{"compound": "Mg2Zn3SSe4", "space_group": "No. 160", "system": "+3% (10-10) biaxial strain", "method": "DFT-PBEsol", "conduction-band effective mass [m_0]": 0.13}
{"compound": "full-Heusler MnCo2Al", "method": "mBEEF", "remark": "doubtful: the average over energy may be far from the value at the Fermi level itself, and can even change the other way", "density of states N(E) averaged over approximately E_F ± 0.4 eV [states/eV per atom]": 0.764}
{"compound": "wolframite-type MnMoO4", "system": "-0.75% (001) biaxial strain", "method": "DFT-r2SCAN", "highest spin moment of any atom [μ_B]": 4.373, "energy relative to the unstrained structure [meV per atom]": 0.897, "avg. in-plane stress (+ = tension) [GPa]": -1.590}
{"compound": "La6Sn3O2", "space_group": "I4/mmm", "system": "+0.8% biaxial strain in the (001) plane", "method": "MACE-MPA-0 (machine-learned potential)", "mean atomic volume [Å3/atom]": 29.6}
{"compound": "La8As2Te4SeS", "space_group": "No. 12", "method": "r2SCAN+SOC", "density of states N(E) averaged over approximately E_F ± 0.4 eV [states/eV per atom]": 0.474}
{"compound": "FeB-type HfSi", "space_group": "Pnma", "method": "DFT-PBEsol", "mean NN distance [Å]": 2.568, "unit-cell parameter a [Å]": 6.824, "unit-cell edge length b [Å]": 3.760, "c-axis lattice parameter [Å]": 5.199, "average distance from the Hf site to its 7 nearest neighbors [Å]": 2.732, "experiment": "a = 6.889, b = 3.772, c = 5.223 Å (diffraction, on the paper's own axes)"}
{"compound": "Ti-Ta-Nb-Mo compound TiTaNbMo6", "space_group": "No. 149", "system": "(0001) biaxial strain, ε_∥ = +1.5%, ε_⊥ = 0", "method": "v2-sregTM", "calculated band gap [eV]": 0.00}
{"compound": "NbCoCu4", "space_group": "F-43m", "system": "-3% biaxial strain in the (001) plane", "method": "SevenNet-l3i5 (machine-learned potential)", "mean atomic volume [Å3/atom]": 12.4}